Rb2B2Se7 (C2/c): theory against experiment

Volume
- calculated, r2SCAN+rVV10: 27.48 Å³/atom
- calculated, r2SCAN meta-GGA: 28.9 Å³/atom
- experiment: 27.76 Å³/atom (diffraction)